{"compound": "AgZn2GaSe4", "space_group": "I-42m", "system": "-2.4% uniaxial strain along [110]", "method": "HSE06", "lattice constant a [Å]": 5.783, "lattice constant c [Å]": 11.43, "density [g/cm³]": 5.425, "mean distance to the nearest neighbour [Å]": 2.455, "shortest distance from Zn to its first shell of neighbours [Å]": 2.467, "longest distance from Zn to its first shell of neighbours [Å]": 2.481, "observed": "unstrained AgZn2GaSe4 (I-42m): a = 5.724, c = 11.337 Å (polycrystal, powder X-ray diffraction)"}
{"compound": "SrCu2Te2", "space_group": "P-3m1", "method": "HSE06", "lattice constant a [Å]": 4.470, "lattice constant c [Å]": 7.482, "density [g/cm³]": 6.028, "mean distance to the nearest neighbour [Å]": 2.789}
{"compound": "orthorhombic ordered Ge0.5Si0.5O2", "space_group": "Cmmm", "system": "biaxial ε∥ = -2%, (001) plane", "method": "r²SCAN", "lattice constant a [Å]": 5.927, "lattice constant b [Å]": 5.990, "lattice constant c [Å]": 2.809, "density [g/cm³]": 5.485, "mean distance to the nearest neighbour [Å]": 1.784, "shortest distance from Ge to its first shell of neighbours [Å]": 1.855}
{"compound": "BeCdSe2", "space_group": "I-42d", "method": "r²SCAN", "lattice constant a [Å]": 5.731, "lattice constant c [Å]": 10.80, "density [g/cm³]": 5.229, "mean distance to the nearest neighbour [Å]": 2.352}
{"compound": "AgAlSe2", "space_group": "P-4m2", "system": "+1.5% biaxial strain in the (001) plane", "method": "r²SCAN", "lattice constant a [Å]": 3.997, "lattice constant c [Å]": 6.214, "density [g/cm³]": 4.896, "mean distance to the nearest neighbour [Å]": 2.479, "shortest distance from Al to its first shell of neighbours [Å]": 2.423, "longest distance from Al to its first shell of neighbours [Å]": 2.423, "observed": "unstrained AgAlSe2 (chalcopyrite, I-42d): density 5.07 g/cm³ (X-ray)"}
{"compound": "MoPt2-type VPt2", "space_group": "Immm", "system": "biaxial ε∥ = -0.75%, (010) plane", "method": "r²SCAN", "lattice constant a [Å]": 2.700, "lattice constant b [Å]": 3.828, "lattice constant c [Å]": 8.307, "density [g/cm³]": 17.06, "mean distance to the nearest neighbour [Å]": 2.685, "shortest distance from V to its first shell of neighbours [Å]": 2.698, "observed": "VPt2 (Immm): a = 2.73, b = 3.8, c = 8.323 Å (diffraction, on the paper's own axes)"}
{"compound": "hexagonal Mg4IrPdGe2", "space_group": "P-6m2", "method": "r²SCAN", "lattice constant a [Å]": 4.325, "lattice constant c [Å]": 8.640, "density [g/cm³]": 6.419, "mean distance to the nearest neighbour [Å]": 2.657}
{"compound": "trigonal SrTa2O6", "space_group": "P-31m", "method": "r²SCAN", "lattice constant a [Å]": 5.314, "lattice constant c [Å]": 5.305, "density [g/cm³]": 6.981, "mean distance to the nearest neighbour [Å]": 2.051, "mean distance from O to its 2 nearest neighbours [Å]": 1.988}
{"compound": "Al5P4As", "space_group": "I-4m2", "method": "r²SCAN", "lattice constant a [Å]": 3.900, "lattice constant c [Å]": 27.54, "density [g/cm³]": 2.647, "mean distance to the nearest neighbour [Å]": 2.381, "shortest distance from Al to its first shell of neighbours [Å]": 2.375, "longest distance from Al to its first shell of neighbours [Å]": 2.432}
{"compound": "Sr3PbO4", "space_group": "Amm2", "system": "+3% biaxial strain in the (100) plane", "method": "r²SCAN", "lattice constant a [Å]": 5.056, "lattice constant b [Å]": 7.629, "lattice constant c [Å]": 7.534, "density [g/cm³]": 6.103, "mean distance to the nearest neighbour [Å]": 2.439, "shortest distance from Pb to its first shell of neighbours [Å]": 2.274}
{"compound": "tetragonal FeBe3", "space_group": "P4/mmm", "system": "uniaxial [110] strain of +0.8%", "method": "PBEsol", "remark": "not the ground state", "lattice constant a [Å]": 3.200, "lattice constant c [Å]": 3.234, "density [g/cm³]": 4.156, "mean distance to the nearest neighbour [Å]": 2.256, "shortest distance from Fe to its first shell of neighbours [Å]": 2.256, "longest distance from Fe to its first shell of neighbours [Å]": 2.275}
{"compound": "LaY2In", "space_group": "P4/mmm", "method": "r²SCAN", "lattice constant a [Å]": 3.660, "lattice constant c [Å]": 9.272, "density [g/cm³]": 5.768, "mean distance to the nearest neighbour [Å]": 3.360}
{"compound": "beta-SeO2", "space_group": "Pmc21", "method": "r2SCAN+D3(BJ)", "lattice constant a [Å]": 5.089, "lattice constant b [Å]": 4.498, "lattice constant c [Å]": 7.425, "density [g/cm³]": 4.337, "mean distance to the nearest neighbour [Å]": 1.684, "shortest distance from O to its first shell of neighbours [Å]": 1.623, "observed": "SeO2 (downeyite, P42/mbc): density 4.161 g/cm³ (X-ray)"}
{"compound": "tetragonal Ti2Rh", "space_group": "I4/mmm", "system": "uniaxial [001] strain of -2%", "method": "r²SCAN", "lattice constant a [Å]": 3.067, "lattice constant c [Å]": 9.610, "density [g/cm³]": 7.296, "mean distance to the nearest neighbour [Å]": 2.669, "shortest distance from Ti to its first shell of neighbours [Å]": 2.669, "longest distance from Ti to its first shell of neighbours [Å]": 3.249, "observed": "unstrained Ti2Rh (MoSi2 type, I4/mmm): a = 3.078, c = 9.882 Å; unstrained Ti2Rh (phase not stated): density 6.76 g/cm³"}
{"compound": "tetragonal Ba2In2O5", "space_group": "I-42m", "method": "r²SCAN", "lattice constant a [Å]": 5.811, "lattice constant c [Å]": 9.267, "density [g/cm³]": 6.202, "mean distance to the nearest neighbour [Å]": 2.188, "mean distance from In to its 5 nearest neighbours [Å]": 2.147}
{"compound": "trigonal BaIrRhO6", "space_group": "P312", "system": "uniaxial [0001] strain of +1%", "method": "r²SCAN", "lattice constant a [Å]": 5.266, "lattice constant c [Å]": 5.622, "density [g/cm³]": 6.498, "mean distance to the nearest neighbour [Å]": 2.018, "mean transverse strain [%]": -0.148}
{"compound": "HgZnSSe", "space_group": "Cm", "method": "HSE06", "lattice constant a [Å]": 15.07, "lattice constant b [Å]": 4.092, "lattice constant c [Å]": 7.126, "density [g/cm³]": 6.407, "mean distance to the nearest neighbour [Å]": 2.458, "β of the conventional cell [°]": 117.2}
{"compound": "trigonal CsPbInCl6", "space_group": "P312", "method": "HSE06", "lattice constant a [Å]": 7.217, "density [g/cm³]": 3.260, "mean distance to the nearest neighbour [Å]": 2.690, "shortest distance from Pb to its first shell of neighbours [Å]": 2.905, "longest distance from Pb to its first shell of neighbours [Å]": 2.905}
{"compound": "monoclinic Sc4Ga3Si5", "space_group": "Cm", "method": "r²SCAN", "lattice constant a [Å]": 7.775, "lattice constant b [Å]": 7.574, "lattice constant c [Å]": 7.311, "density [g/cm³]": 4.227, "mean distance to the nearest neighbour [Å]": 2.621, "β of the conventional cell [°]": 105.0}
{"compound": "rock-salt LaS", "space_group": "Fm-3m", "method": "r²SCAN", "lattice constant a [Å]": 5.889, "density [g/cm³]": 5.559, "mean distance to the nearest neighbour [Å]": 2.945, "mean distance from La to its 6 nearest neighbours [Å]": 2.945, "observed": "a = 5.84 Å (rock-salt), density 5.61 g/cm³ (x-ray)"}
{"compound": "GaAlN2", "space_group": "R3m", "system": "at 4 GPa", "method": "r²SCAN", "lattice constant a [Å]": 3.117, "lattice constant c [Å]": 15.28, "density [g/cm³]": 4.833, "mean distance to the nearest neighbour [Å]": 1.890, "shortest distance from Al to its first shell of neighbours [Å]": 1.871, "longest distance from Al to its first shell of neighbours [Å]": 1.894}
{"compound": "tetragonal ordered Cs1.5Rb0.5S", "space_group": "P-4m2", "system": "pressurized to 0.5 GPa", "method": "r²SCAN", "lattice constant a [Å]": 5.652, "lattice constant c [Å]": 7.990, "density [g/cm³]": 3.568, "mean distance to the nearest neighbour [Å]": 3.451}
{"compound": "B2 ScRu", "space_group": "Pm-3m", "method": "r²SCAN", "lattice constant a [Å]": 3.199, "density [g/cm³]": 7.404, "mean distance to the nearest neighbour [Å]": 2.771, "mean distance from Sc to its 8 nearest neighbours [Å]": 2.771, "observed": "a = 3.203 Å (experimental lattice constant quoted from earlier work), density 7.4 g/cm³ (B2)"}
{"compound": "tetragonal In2NAs", "space_group": "P-4m2", "system": "biaxial ε∥ = -1.6%, (001) plane", "method": "r²SCAN", "lattice constant a [Å]": 3.862, "lattice constant c [Å]": 5.651, "density [g/cm³]": 6.277, "mean distance to the nearest neighbour [Å]": 2.321, "shortest distance from N to its first shell of neighbours [Å]": 2.239, "longest distance from N to its first shell of neighbours [Å]": 2.239}